Task: estimate the DFT (PBE) result for the (11-20) surface of Nb2AlC MAX phase (P63/mmc) (4.7 Å film).
Answer: density of states within about 0.2 eV of the Fermi level 0.499 states/eV per atom

Q: What does mBJ give for a substitutional H impurity at the O site (H_O) (next to 3 Mg and 3 Zn) in ordered Mg0.75Zn0.25O (R-3m) (1 out of 16)?
A: The computed widest gap near the Fermi level is 5.016 eV and the computed gap between filled and empty levels is 0.000 eV.

Experiment gives bulk KF (Fm-3m) a band gap of 10.9 eV.
Task: estimate the HSE06@PBE result for the (110) surface of B1 KF (3.8 Å slab).
Answer: computed band gap 6.78 eV

Q: What does rev-vdW-DF2 give for a neutral W self-interstitial (W_i) in ordered W0.5Mo0.5Se2 (P-3m1) (36-atom supercell)?
A: The computed gap between filled and empty levels is 0.000 eV.

Task: estimate the PET-OMat-S (machine-learned potential) result for a two-dimensional structure of SbAs3N4.
Answer: energy of mixing from AsN and SbN as such sheets 6.862 meV/atom

Task: estimate the rev-vdW-DF2 result for a neutral Se self-interstitial (Se_i) in GeBiSbSe4 (R3m) (28-site supercell, all Δμ = 0 relative to the elemental phases).
Answer: formation energy 1.46 eV

Task: estimate the DFT (PBE) result for the (11-20) surface of MnCdPI (P3m1) (5.9 Å film) (remark: doubtful: the cells may differ in a second way, such as a distortion that only some of them made, so their differences needn't come from the stated change).
Answer: magnetic moment 0.75 μB/atom

Q: What does HSE03 give for the (11-20) surface of InGaAlP3 (P3m1) (5.9 Å slab)?
A: The computed band gap is 0.99 eV.

Q: What does DFT (PBE) give for a substitutional N impurity at the O site (N_O) (site 3 of 4) in HfSn3O8 (Pmmm) (1 out of 16)?
A: The lattice constant a is 3.230 Å, the lattice constant b is 6.866 Å, the lattice constant c is 6.926 Å, the mean distance from the doped site to its 3 nearest neighbours is 2.136 Å and the change in volume per atom is 1.190 %.

Task: estimate the DFT (PBEsol) result for a neutral B vacancy defect (Vac_B) in cristobalite-type BAsO4 (30-atom supercell).
Answer: computed widest gap near the Fermi level 2.847 eV and computed gap between filled and empty levels 0.311 eV

Q: What does DFT-LDA give for ordered Ge1.5Si1.5N4 (Pm)?
A: The computed widest gap near the Fermi level is 3.308 eV and the computed gap between filled and empty levels is 3.308 eV.

Q: What does PBE+D3(BJ) give for In3Ga3S2Se4 (Cm)?
A: The electron effective mass is 0.11 m_e.

Q: What does DFT (PBEsol) give for the (100) surface of Ti2Ni2In (P42/mnm) (3.4 Å film)?
A: The density of states within about 0.2 eV of the Fermi level is 1.279 states/eV per atom.

Q: What does HSE06 hybrid DFT give for a sheet of SnSSe (Cm) (2 layers) (remark: doubtful)?
A: The ionization potential is 6.68 eV.

Task: estimate the r2SCAN meta-GGA result for ordered CdSe0.25S0.75 (P-43m).
Answer: bulk modulus 59 GPa

Q: What does MACE-MPA-0 (machine-learned potential) give for ThCo2Si2 (I4/mmm)?
A: The shear modulus (Hill average) is 81.08 GPa, the Young's modulus (Hill average) is 206.2 GPa, the elastic constant C11 is 253.9 GPa, the elastic constant C12 is 91.48 GPa, the elastic constant C13 is 104.9 GPa and the elastic constant C33 is 243.9 GPa.

Task: estimate the DFT (PBEsol) result for the (110) surface of GaB2As3 (Cmc21) (5.4 Å slab).
Answer: computed smallest direct gap 1.026 eV

Q: What does r2SCAN meta-GGA give for a substitutional Sn impurity at the Al site (Sn_Al) in AgSb2AlTe5 (P3m1) (1 out of 4) (remark: doubtful: it includes the strain energy of another functional's geometry)?
A: The substitution energy is 0.36 eV.

Q: What does DFT-LDA give for GeIn2Te4 (R-3m)?
A: The elastic constant C44 is 11.50 GPa and the Poisson's ratio (Hill average) is 0.317.

Task: estimate the DFT-LDA result for ordered GaTe0.25Se0.25S0.5 (P3m1).
Answer: computed widest gap near the Fermi level 0.276 eV and computed gap between filled and empty levels 0.276 eV

Q: What does SevenNet-l3i5+D3(BJ) (machine-learned potential) give for a substitutional Si impurity at the Al site (Si_Al) (site 3 of 5) in ordered AlP0.4As0.6 (R3m) (1 out of 15)?
A: The substitution energy is 1.03 eV.

Q: What does DFT (PBE) give for a sheet of InS (P63/mmc) (1 layer)?
A: The electron affinity is 4.22 eV.

Q: What does PBE+D3(BJ) give for a two-dimensional structure of ordered In0.5Ga0.5S0.5Se0.5 (R3m) (thickness 1 layer)?
A: The ionization potential is 5.87 eV.

Q: What does DFT (PBEsol) give for Co3AlFe2 (P-3m1)?
A: The density of states within about 0.4 eV of the Fermi level is 0.490 states/eV per atom, the spin polarisation near the Fermi level is -20.33 % and the largest spin moment on one atom is 2.800 μB.